Formula & Symmetry & System & Functional & Remark & Result & experiment \\
\hline
Pb2SnSeS2 & C2/c & - & r2SCAN & without LO-TO splitting & highest optical phonon frequency at Γ 211 cm⁻¹ & - \\
Hg$_{4}$S$_{3}$Te & Pmn2$_{1}$ & - & Stillinger-Weber (force field) & - & elastic Debye temperature θ$_{D}$ 182.2 K & - \\
TiSeTe & F-43m & - & PBEsol & - & K$_{0}$ 43 GPa & - \\
MgO$_{2}$Zn & Pmn2$_{1}$ & (001)-plane biaxial strain: +0.8% & HSE06 & - & calculated direct gap E$_{g}$,dir 3.496 eV & MgO2Zn (alloy, P63mc): band gap = 4.5 eV (film) \\
AuMgY$_{2}$ & P4/mmm & - & MACE-MPA-0 (machine-learned potential) & without LO-TO splitting & highest optical phonon frequency at Γ 204 cm⁻¹ & - \\
Ta3Pt4Cu & Pmmm & on the lattice of Ta3Ru4Cu & r2SCAN & - & electronic density of states near the Fermi level (within about 0.2 eV) 0.656 states/eV per atom & - \\
GaO$_{2}$PS$_{2}$ & P1 & - & HSE06+BSE & - & ground-state direct-exciton binding energy 1.050 eV; excitation energy of the lowest-lying bright excitonic state 3.683 eV; index of refraction at 589 nm (excitons included) 2.084 & - \\
chalcopyrite silver aluminum selenide & - & - & PBEsol+D3(BJ) & - & formation energy per atom -0.49 eV atom⁻¹ & - \\